Simulation summary

Compound	Space group	measured	Method	Volume per atom [Å3/atom]
YSc3Hf	Pmma, No. 51	-	DFT (r2SCAN)	25.2
LaMg2Bi3	Pmc21	-	r2SCAN+rVV10	30.1
AgTlAt2	I4/mcm, No. 140	-	r2SCAN+rVV10	35.0
SrNiRh	Imma, No. 74	-	DFT (r2SCAN)	17.8
Ba6Au2O	P21/c	-	DFT (r2SCAN)	38.8
Sr2PtSn2	C2/m, No. 12	-	DFT (r2SCAN)	28.7
NaH2SeI	Pmma, No. 51	-	r2SCAN+rVV10	24.6
La3Ga4	Immm, No. 71	-	DFT (r2SCAN)	26.3
LiAcMgSe3	P21/m, No. 11	-	DFT (r2SCAN)	24.5
trigonal Se	P3121	volume 27.26 Å³/atom (diffraction)	r2SCAN+rVV10	26.9
C16H11BrCl2O2	P-1, No. 2	-	r2SCAN+rVV10	11.3
Y6C2ON2	C2/m, No. 12	-	DFT (r2SCAN)	16.9
tetragonal tungsten bronze K2CeTa5O15	-	-	r2SCAN+U	13.5
YFeNiP2	I-4m2, No. 119	-	DFT (r2SCAN)	14.1
Cs5AuI4	I4/m, No. 87	-	r2SCAN+rVV10	54.4
UTa2OS6Cl6	P-1	-	r2SCAN+rVV10	25.2